DFT results

Q: What does LDA give for V$_{3}$Si (No. 221)?
A: The mean density of states in a window of roughly ±0.2 eV centred on E$_{F}$ is 1.384 states/eV per atom and the average v$_{F}$ is 1.846 10⁵ m/s.

Q: What does PBEsol give for In$_{6}$As$_{5}$Sb (No. 25)?
A: The cell volume per atom is 29 Å^3/atom.

Q: What does PBEsol give for IrAgLi$_{2}$Cl$_{6}$ (No. 164)?
A: The m$_{h}$* (harmonic average over directions) is 1.953 mₑ.

Task: estimate the MACE-MPA-0 (machine-learned potential) result for Pt$_{4}$Mn (No. 87).
Answer: highest zone-center phonon frequency of the computed cell 188.9 cm^-1

Q: What does MACE-MPA-0 (machine-learned potential) give for Mg5S3Se2 (Cm)?
A: The K$_{0}$ is 53 GPa.

Q: What does optPBE-vdW give for Ti3Au (Cmcm)?
A: The mean density of states in a window of roughly ±0.2 eV centred on E$_{F}$ is 1.150 states/eV per atom.

Q: What does r2SCAN+SOC give for Rh$_{5}$Sb$_{3}$ (No. 65)?
A: The cell volume per atom is 16 Å^3/atom.

Q: What does PBEsol give for GaBa$_{2}$SbO$_{6}$ (No. 225)?
A: The K$_{0}$ is 153 GPa.

Q: What does r2SCAN give for Zn$_{4}$AuAg$_{3}$Zr$_{4}$ (No. 44)?
A: The theoretical density is 8.973 g/cm^3, the mean distance to the closest neighbouring atom is 2.728 angstrom, the a-axis lattice constant is 4.581 angstrom, the cell length b is 11.68 angstrom, the unit-cell edge length c is 7.937 angstrom and the avg. distance from Ag to its 11 NNs is 2.902 angstrom.

Q: What does rev-vdW-DF2 give for BiSb3STe5 (Pm) (+1.2% uniaxial strain along [001]) (remark: doubtful: the gap is so narrow that the bands may be crossed or inverted)?
A: The calculated E$_{g}$^dir is 0.067 eV.

Task: estimate the r2SCAN+D3(BJ) result for Zr$_{2}$VS$_{6}$ (No. 162).
Answer: net magnetization 0.1 μB per atom

Q: What does PET-OMat-S (machine-learned potential) give for ordered W$_{0.5}$Mo$_{0.5}$Si$_{0.5}$Ge$_{1.5}$ (No. 38)?
A: The heat of formation is -0.1 eV atom⁻¹.

Task: estimate the vdW-DF result for 2H-WS2 (P63/mmc) (+1.5% biaxial strain in the (0001) plane).
Answer: cell volume per atom 20 Å^3/atom
In experiments on unstrained WS2 (P63/mmc), the volume is 17.68 Å³/atom (diffraction).

Q: What does PBEsol give for CsZnP (P63/mmc)?
A: The cell volume per atom is 27 Å^3/atom.

Q: What does HSE12 give for NbC (No. 189)?
A: The cell volume per atom is 12 Å^3/atom.
In experiments on NbC (Fm-3m), the volume is 11.16 Å³/atom (diffraction).

Task: estimate the r2SCAN result for ZrScN (No. 187).
Answer: heat of formation -1.4 eV atom⁻¹